Calculations on Hf3ZrSe8 (P2/m) with HSE06@PBE yield a computed E_g^dir of 1.155 eV.
Calculations on 3R-MoS2 (R3m) with PBE+rVV10L yield a computed E_g^dir of 1.726 eV.
Calculations on rhombohedral tungsten disulphide with DFT (LDA) yield a computed E_g^dir of 1.982 eV. Experimentally, WS2 (R3m) has a smallest direct gap of 2.06 eV (3R, 77 K, A exciton transition energy, exciton binding not added).
With DFT-HSE06, we obtain for stannic oxide (P6_3/mmc) a computed E_g^dir of 3.525 eV. When SnO2 (rutile, P42/mnm) is measured, the band gap is 3.7 eV.
With DFT-r2SCAN, we obtain for AlBAs2 (Cm) a computed E_g^dir of 1.233 eV.
Calculations on InAlAs2 (F-43m) with HSE06@PBE yield a computed E_g^dir of 1.363 eV.
Calculations on Al5GaN6 (P3m1) with DFT-PBEsol yield a computed E_g^dir of 3.424 eV.
With PBE0@PBE, we obtain for Si2GeO6 (C222) ((100)-plane biaxial strain: -3%) a computed E_g^dir of 7.370 eV.
With HSE06@PBE, we obtain for anhydrous zinc sulfate (Pnma) (+1.6% strain applied along the [010] axis) a computed E_g^dir of 6.226 eV.
Calculations on Ga3Al2Sb5 (I-4m2) with PBE0 yield a computed E_g^dir of 1.335 eV. Experimentally, Al0.4Ga0.6Sb (alloy, F-43m) has a band gap of 1.16 eV (300 K, cast ingot, p-type 8.6e17 to 2.8e18 cm-3, optical).
With HSE03, we obtain for Ge7Si (Cmm2) a computed E_g^dir of 0.433 eV.
With PBE0, we obtain for SiGe (P-6m2) ((0001)-plane biaxial strain: -1.6%) a computed E_g^dir of 2.143 eV.
With DFT-PBE, we obtain for HgPbSe2 (P3m1) a computed E_g^dir of 0.585 eV.
Calculations on Na6LiCuS4 (C2/m) with PBE0 yield a computed E_g^dir of 4.474 eV.
With DFT (LDA), we obtain for GaPO4 (I-4) (+1.2% uniaxial strain along [110]) a computed E_g^dir of 4.973 eV. In the lab, unstrained GaPO4 (P3121) shows a band gap of 7.1 eV.
Calculations on Cd5HgS3Se3 (P3m1) with DFT-HSE06 yield a computed E_g^dir of 1.155 eV.